Computed values

SCAN run on tetragonal PbSnSeTe in P4/mmm, No. 123, (001) in-plane biaxial strain of +3% finished: average volume per atom = 33 Å^3/atom
GGA-PBE run on tetragonal lithium orthophosphate in I4/mmm, No. 139 finished: average volume per atom = 8 Å^3/atom [observed: Li3PO4 (Pnma): volume = 9.89 Å³/atom (diffraction)]